First-principles data

Compound; Symmetry; System; Theory; Remark; Result; measured
MgCuNiIn; F4̄3m; -; DFT-r2SCAN; -; formation energy -0.15 eV/atom; -
Sr₈SnPbO₁₂; R3̄; ε_[112̄0] = +2%, uniaxial; DFT-r2SCAN; -; volume 16.0 Å³/atom; -
In4AlP4Sb; Imm2; +3% biaxial strain in the (001) plane; DFT-HSE06; doubtful; extinction coefficient at 589 nm 0.346; -
SnSe; I4/m; -; DFT-HSE06; -; calculated band gap 1.68 eV; SnSe (Pnma): band gap = 0.86 eV (300 K, indirect)
CsRbCa₂Bi₂; P4mm; -; PET-MAD-S 1.6 (machine-learned potential); -; "elastic constant C44 7.03 GPa; Poisson's ratio (Hill average) 0.225; longitudinal speed of sound in a polycrystal 2.564 km/s; transverse speed of sound in a polycrystal 1.527 km/s; elastic Debye temperature 142.3 K"; -
CrPt₆Cu; P4/mmm; P4/mmm-type order, 67% pairs of dissimilar atoms; BEEF-vdW; doubtful; magnetic moment 0.30 μB/atom; -
Sn₄Pb₂STe₅; P3m1; ε_[112̄0] = -3%, uniaxial; DFT-HSE06; -; volume 31.7 Å³/atom; -
TlNa₄Cl₅; Immm; -; DFT-PBEsol; doubtful; hole mass (harmonic mean over directions) 0.659 m_e; -
MgIn2CdCl6; R3; -; HSE12; -; calculated band gap 3.71 eV; -
C₂₀H₁₈; C2; biaxially strained by +3.6% in the (001) plane, cell otherwise fixed; r2SCAN+D3(BJ); -; electron effective mass 3.88 m_e; -
Ta2Ru; C2/m; +1.2% uniaxial strain along [100]; DFT-HSE06; -; calculated band gap 0.00 eV; -
C₈H₄Br₂O₂; C2/c; -; r2SCAN+D3(BJ)-ATM; -; calculated smallest direct gap 3.874 eV; -
FeSnPb₂O₆; R3̄; R3̄-type order, 100% pairs of dissimilar atoms; DFT-r2SCAN; doubtful: it includes the strain energy of another functional's geometry; energy relative to the R3 order 0.038 meV/atom; -
Ta₂O₅; Cmmm; -; DSH; -; calculated smallest direct gap 5.272 eV; Ta2O5 (Amm2): band gap = 4.0 eV (powder, diffuse reflectance)
Zr3SSe3Te2; P3m1; +2.4% biaxial strain in the (0001) plane, other dimensions held; vdW-DF-cx; -; "density of states within about 0.2 eV of the Fermi level 0.225 states/eV per atom; energy relative to the unstrained cell 9.969 meV/atom; mean in-plane stress, positive in tension 2.622 GPa"; -
delafossite AgAlO2; R-3m; +1.5% uniaxial strain along [11-20], other dimensions held; DFT-PBEsol; -; "median energy of the optical transitions 4.824 eV; energy relative to the unstrained cell 2.039 meV/atom; uniaxial stress, positive in tension 4.301 GPa"; -
Tl₄SSe; C2/m; (010) in-plane biaxial strain of -1.6%; DFT-HSE06; -; calculated band gap 0.00 eV; -
Zr₂Te; P6₃/mmc; -; HSE03; -; calculated band gap 0.00 eV; -
AgCu₂AsSe₄; P4̄2m; -; DFT (LDA); -; formation energy 0.02 eV/atom; -
PrPtPdIn; P6₃mc; -; PBEsol+SOC; -; magnetic moment 0.53 μB/atom; -
UCr2; Fd-3m; -; DFT-PBEsol; -; lowest optical phonon at the zone centre (negative if imaginary) 50.66 cm⁻¹; -
C₆H₄N₂O₄; P2₁/c; -; r2SCAN+D3(BJ); -; calculated smallest direct gap 2.763 eV; -
U₂RhMg₈; P4/mmm; -; PBEsol+SOC; -; "density of states within about 0.4 eV of the Fermi level 1.649 states/eV per atom; largest spin moment on one atom 2.210 μB; largest orbital moment on one atom, in size 3.583 μB"; -
Ba₂SiO₄; P2₁/m; -; DFT (LDA); doubtful; hole mass (harmonic mean over directions) 4.243 m_e; -